Y2CuAl (space group P4/mmm)
functional: PET-OMAD-S (machine-learned potential)
stiffness matrix element C44: 46.58 GPa
ν (Hill average): 0.276
isotropic aggregate VP: 4.608 km/s
S-wave velocity of the polycrystalline material: 2.565 km/s
Debye temperature (elastic): 305.9 K

ZnNbPt2 (space group P4/mmm), on the lattice of MgNbPt2
functional: HSE06
remark: doubtful
average vF: 7.925 10⁵ m/s

YHfIn2 (space group P4/mmm)
functional: PBEsol
bulk resistivity × MFP, basal plane: 19.47 10⁻¹⁶ Ω m²
ρ × λ parallel to the c axis: 9.661 10⁻¹⁶ Ω m²

Ir2Mg3 (space group P-3m1)
functional: LAK
near-Fermi-level density of states (DOS, window half-width ≈ 0.2 eV): 0.860 states/eV per atom

Ta2NbRu6Pt3 (space group C2/m)
functional: AM05
remark: doubtful: it includes the strain energy of another functional's geometry
mixing energy relative to NbRu2Pt and TaRu2Pt in the P4/mmm structure: 0.026 meV/atom

MgSc2SeS2Te (space group P1)
functional: r²SCAN
static dielectric constant: 8

NbRuPd (space group P63/mmc)
functional: r²SCAN
E_f: -0.2 eV per atom

Cd4Zn2S3Se3 (space group P3m1)
functional: r²SCAN
remark: doubtful
average electronic part of the relative permittivity: 5.942
isotropically averaged refractive index n(λ → ∞): 2.438

SrLa2SnO6 (space group R-3), -4.5% uniaxial strain along [11-20]
functional: HSE06
computed band gap Eg: 5.4 eV

BaAu2InSn (space group I-4m2)
functional: r²SCAN+SOC
V/N: 26 Å3/atom

In2AlNAs2 (space group I-4m2), +0.5% biaxial strain in the (001) plane
functional: PBEsol
V/N: 22 Å3/atom

WGaAl2 (space group I4/mmm)
functional: LDA
near-Fermi-level density of states (DOS, window half-width ≈ 0.2 eV): 0.642 states/eV per atom
average vF: 3.802 10⁵ m/s

ordered Cd0.25Zn0.75Se (space group P-4m2), -1.5% biaxial strain in the (110) plane
functional: MS-PBEl
strain energy Es: 4.171 meV/atom
mean in-plane stress σ∥ (positive = tensile): -1.289 GPa

ordered In0.25Ga0.5Al0.25Sb (space group P-42m), +2% biaxial strain in the (001) plane, other dimensions held
functional: PBEsol
remark: without LO-TO splitting
highest phonon wavenumber at q = 0 (without LO–TO splitting): 289 1/cm

orthorhombic tridymite (silica) (space group C2221), at 3 GPa
functional: non-SCC DFTB (tight binding)
V/N: 12 Å3/atom
experiment: SiO2 (C2221) at ambient pressure: volume = 15.08 Å³/atom (diffraction)

HfTeH2 (space group Pmn21)
functional: MACE-MPA-0 (machine-learned potential)
remark: without LO-TO splitting
highest phonon wavenumber at q = 0 (without LO–TO splitting): 1167 1/cm

K5RbOTe2 (space group I4mm)
functional: r²SCAN
V/N: 35 Å3/atom

CdAlGaSe3Te (space group P1)
functional: r²SCAN
E_f: -0.8 eV per atom

ordered Cd0.875Zn0.125Te (space group P3m1)
functional: Stillinger-Weber (force field)
remark: without LO-TO splitting
highest phonon wavenumber at q = 0 (without LO–TO splitting): 259 1/cm

BiMoN3 (space group Cmcm), on the lattice of YMoN3
functional: mBEEF
computed minimum direct band gap: 1.459 eV

RbMg4SbBi2 (space group P4/mmm)
functional: PBEsol
lowest optical-branch frequency at the BZ center (negative for an imaginary mode): 42.45 1/cm

MgSn2HgS4 (space group P2/m)
functional: PET-OMAD-S (machine-learned potential)
E_f: -0.6 eV per atom

Nb6W (space group C2/m)
functional: GFN1-xTB (tight binding)
V/N: 18 Å3/atom

RbZnAs (space group P4/nmm)
functional: r²SCAN
V/N: 26 Å3/atom